DFT results

formula	symmetry	system	method	volume [Å³/atom]	experiment
AgNb<sub>8</sub>	I4/mmm	biaxially strained by +0.5% in the (001) plane	HSE06	17.9	-
delta′-niobium nitride	P6<sub>3</sub>/mmc	uniaxial strain ε = +1.5% along [1-100]	CHGNet 0.3.0 (machine-learned potential)	10.9	unstrained NbN (P63/mmc): volume = 10.55 Å³/atom (diffraction)
Ag<sub>2</sub>PdHf<sub>3</sub>	P4/mmm	-	PBEsol	18.6	-
Mo<sub>4</sub>HfSc	F-43m	-	optB88-vdW	18.0	-
ordered Ta<sub>2.5</sub>Nb<sub>0.5</sub>Si	P-4m2	-	HSE06	16.6	-
Ag3Ga	Pm-3m	-	r²SCAN	16.9	-
InRh<sub>2</sub>Ti	Fm-3m	-	r2SCAN+SOC	15.5	-
Al3BP3Sb	P3m1	at 2 GPa	r²SCAN	19.7	-
SnPd<sub>2</sub>Rh	P4/mmm	-	r2SCAN+rVV10	15.5	-
Nb2VMo	Fm-3m	-	HSE06	16.0	-
Al	P-62m	-	r²SCAN	16.3	Al (Fm-3m): volume = 16.60 Å³/atom (diffraction)
Zr<sub>3</sub>ZnN	Pmmm	-	GAM	18.1	-